DFT results

With mBEEF, we obtain for the point defect V(Ir)^0 in IrRh3Cu3 [P6_3/m] (cell size N_atoms = 28) a N(E) within ~0.4 eV of E_F of 0.995 states/eV per atom.

Calculations on GdAu2Si2 [I4/mmm] with DFT (PBEsol) yield a V/N of 18.2 A^3/atom. Measurements on GdAu2Si2 (I4/mmm) find a volume of 18.30 Å³/atom (diffraction).